Co8Cr3Fe (Cm) by MACE-MPA-0 (machine-learned potential) -> arithmetic mean of the Voigt and Reuss shear moduli 107.1 GPa, E_VRH 276.5 GPa, frequency of the highest optical mode at Γ in the computed cell 252.6 cm⁻¹, alloy formation enthalpy from the Cmcm parent compounds CrCo2 and FeCo2 10.53 meV atom⁻¹, Hill-averaged Poisson ratio 0.290, isotropic aggregate VP 6.426 km s⁻¹
MgPb3S3Se (P1) by HSE06 -> calculated maximum gap around the Fermi energy 1.295 eV, calculated E_LUMO − E_HOMO 1.295 eV
Cd5S3Se2 (Cm), Te substituting for S (site 1 of 2), 1 in 9 by HSE06 (remark: doubtful: it includes the strain energy of another functional's geometry) -> substitutional energy 0.48 eV
MnO6Pd2 (P-31m), ultrathin sheet, 2-layer slab by r²SCAN+rVV10 -> ionisation energy 7.95 eV
wurtzite InP (P63mc) by DD-r²SCANH -> calculated maximum gap around the Fermi energy 1.649 eV, calculated E_LUMO − E_HOMO 1.649 eV [expt.: InP (P63mc): band gap = 1.42 eV (nanostructure, 300 K, photoluminescence)]
CHf8N5 (P1) by r²SCAN -> lattice parameter a 4.536 angstrom, lattice parameter b 5.577 angstrom, cell length c 8.494 angstrom
Pd3Rh3ScY5 (Imm2) by PET-MAD-S 1.6 (machine-learned potential) -> average volume per atom 20.1 A^3/atom
AgBrCl, neutral missing Cl atom in a sheet, 36-atom cell, μi = μi(pure element) by r²SCAN -> defect formation energy 0.87 eV